DFT results

Q: What does PET-OMat-S (machine-learned potential) give for tetragonal ZnB2GeN4 (I-42m)?
A: The K$_{0}$ is 245 GPa.

Task: estimate the MACE-MPA-0 (machine-learned potential) result for TiNiGe (P4/nmm).
Answer: K$_{0}$ 145 GPa

Q: What does DFT-PBEsol give for Rb$_{2}$CuAuC$_{4}$ (P4/mmm)?
A: The K$_{0}$ is 35 GPa.

Q: What does DFT-PBEsol give for Ti3Pd4Si4 (Immm)?
A: The K$_{0}$ is 179 GPa.

Q: What does rigid-ion Morse (force field) give for Mg$_{4}$Zn$_{3}$O$_{7}$ (R$\bar{3}$m)?
A: The K$_{0}$ is 177 GPa.

Q: What does PET-OMat-S+D3(BJ) (machine-learned potential) give for NaBe2Zn2P3 (R3m) (R3m order with 67% unlike pairs)?
A: The K$_{0}$ is 63 GPa.

Q: What does HISS give for MoPt7 (P-6m2)?
A: The K$_{0}$ is 295 GPa.

Task: estimate the DFT-PBEsol result for Y$_{8}$C$_{2}$BiSb$_{3}$ (Amm2).
Answer: K$_{0}$ 72 GPa

Q: What does DFT-HSE06 give for Nb2TaAu2 (I4/mmm) (on the lattice of Nb2VAu2)?
A: The K$_{0}$ is 248 GPa.

Task: estimate the MACE-MPA-0 (machine-learned potential) result for Li$_{2}$CuIn (F$\bar{4}$3m).
Answer: K$_{0}$ 43 GPa

Q: What does DFT-PBEsol give for Al4NP2As (Pm)?
A: The K$_{0}$ is 95 GPa.

Task: estimate the SevenNet-0 (machine-learned potential) result for Cd$_{5}$Zn$_{2}$Se$_{2}$Te$_{5}$ (R3m).
Answer: K$_{0}$ 37 GPa

Q: What does MACE-MPA-0 (machine-learned potential) give for Ba$_{2}$CdO$_{3}$ (Pnma)?
A: The K$_{0}$ is 70 GPa.

Task: estimate the MACE-MPA-0 (machine-learned potential) result for PtNi2Ga (I-4m2).
Answer: K$_{0}$ 189 GPa

Q: What does MACE-MPA-0 (machine-learned potential) give for hexagonal NaNbTe2 (P-6m2)?
A: The K$_{0}$ is 45 GPa.

Task: estimate the DFT-PBEsol result for Ti2InTe4 (P2/m) (on the lattice of Zr2InTe4).
Answer: K$_{0}$ 20 GPa

Task: estimate the N12 result for Rb$_{3}$FeH$_{6}$ (Fm$\bar{3}$m).
Answer: K$_{0}$ 23 GPa

Task: estimate the PET-OMat-S (machine-learned potential) result for Mn$_{2}$W$_{3}$Sn (Cmmm).
Answer: K$_{0}$ 170 GPa

Q: What does DFT-PBEsol give for SiC (P3m1)?
A: The K$_{0}$ is 210 GPa.
Experimentally, SiC (phase not stated) has a bulk modulus of 224 GPa.

Task: estimate the PET-OMAD-S (machine-learned potential) result for SrAuGe$_{3}$ (I4mm).
Answer: K$_{0}$ 70 GPa

Q: What does DFT-PBEsol give for TaAg$_{3}$ (P$\bar{6}$m2)?
A: The K$_{0}$ is 142 GPa.

Q: What does SevenNet-0 (machine-learned potential) give for In$_{4}$GaPAs$_{4}$ (Imm2)?
A: The K$_{0}$ is 47 GPa.

Q: What does SevenNet-0 (machine-learned potential) give for Mn5Co (Amm2)?
A: The K$_{0}$ is 225 GPa.

Q: What does DFT (LDA) give for Ca$_{2}$CrO$_{3}$Cl (P4/nmm)?
A: The K$_{0}$ is 94 GPa.

Q: What does EAM (force field) give for Fe$_{4}$Ag$_{3}$Pt$_{2}$ (Imm2)?
A: The K$_{0}$ is 163 GPa.

Q: What does DFT-HSE06 give for SrAu$_{3}$Al$_{2}$ (P6/mmm)?
A: The K$_{0}$ is 90 GPa.

Task: estimate the MACE-MPA-0 (machine-learned potential) result for Fe$_{2}$Ir$_{4}$GaAl (P4/mmm).
Answer: K$_{0}$ 242 GPa

Q: What does DFT-HSE06 give for Ca$_{2}$MgO$_{3}$ (Immm)?
A: The K$_{0}$ is 125 GPa.

Q: What does DFT-r2SCAN give for hexagonal VSi$_{2}$?
A: The K$_{0}$ is 189 GPa.
Experimentally, VSi2 (P6422) has a bulk modulus of 167.2 GPa (single crystal, Hill average of measured single-crystal elastic constants).

Q: What does DFT-HSE06 give for NiWSb2 (P63/mmc)?
A: The K$_{0}$ is 148 GPa.

Task: estimate the PET-MAD-S 1.6 (machine-learned potential) result for TaNb$_{2}$MoC$_{4}$ (P$\bar{1}$) (chemically ordered, P$\bar{1}$).
Answer: K$_{0}$ 261 GPa

Q: What does PET-OMAD-S (machine-learned potential) give for Sr$_{2}$Pd$_{2}$Ag (C2/c)?
A: The K$_{0}$ is 56 GPa.